First-principles data

crystal & space group & case & functional & remark & result & lab value \\
\hline
PbZnSe₂ & P3m1, #156 & under an applied pressure of 2 GPa & r²SCAN & - & unit-cell parameter a 4.014 Å; c lattice constant 8.139 Å; density ρ 6.296 g/cm^3; average distance from each atom to its closest neighbor 2.545 Å & - \\
scheelite-type zirconium(IV) silicate & - & biaxially strained by -0.5% in the (001) plane & GGA-PBE & - & total energy per atom referenced to zero strain 0.820 meV atom⁻¹; mean biaxial stress (tension positive) -2.333 GPa & - \\
Th2Sb2SeS & P21/m & at 3 GPa & GGA-PBEsol & - & average DOS within approximately ±0.4 eV of the Fermi level 0.550 states/eV per atom & - \\
AlBAs2 & P3m1 & - & GW (G0W0@PBE) & doubtful: the step to a band edge, which was taken from another method's bands, may not hold here & calculated bandgap energy 0.9 eV & - \\
AgSn₃ & P6̄m2, #187 & - & GGA-PBE & - & volume 25 Å^3/atom & - \\
rock-salt sodium fluoride & Fm3̄m, #225 & - & MS2 & - & calculated Eg (direct) 6.663 eV & optical gap = 10.6 eV (lowest absorption peak) \\
Mg2AgSn2 & I41/amd & - & GGA-PBE & - & volume 25 Å^3/atom & - \\
CaZnO₂ & R3̄m, #166 & R3̄m-ordered, unlike-pair fraction 38% & SevenNet-0 (machine-learned potential) & - & energy difference ΔE with respect to the R3̄m arrangement having 25% dissimilar-atom pairs -3.001 meV atom⁻¹ & - \\
NbVO5 & Cm & -2.4% biaxial strain in the (001) plane & PET-MAD-S 1.6 (machine-learned potential) & - & volume 13 Å^3/atom & - \\
Ga₅AlP₆ & C222, #21 & biaxially strained by +1.2% in the (001) plane & PET-OMAD-S (machine-learned potential) & - & volume 20 Å^3/atom & - \\
HfWTi₂O₈ & Cmm2, #35 & - & HSE & - & largest on-site spin moment 0.497 μB & - \\
ordered PbS₀.₅Se₀.₅ & - & isolated sheet, biaxial in-plane strain ε = +1% & GGA-PBE & doubtful & CBM depth below vacuum 3.0 eV & - \\
SnO2 & C2221 & - & PBE+D3(BJ) & - & calculated bandgap energy 2.1 eV & SnO2 (rutile, P42/mnm): band gap = 3.5 eV \\
Ge₂V₂Te₅ & P3̄m1, #164 & - & rVV10 & - & volume 27 Å^3/atom & - \\
ordered W₀.₅Mo₀.₅S₂ & Pm, #6 & - & HSE & - & calculated bandgap energy 0.0 eV & W0.5Mo0.5S2 (alloy, P63/mmc): band gap = 1.4 eV (photoluminescence at ambient conditions) \\
MnN2O6 & Pa-3 & - & GGA-PBEsol & - & magnetic moment 0.6 μB per atom & - \\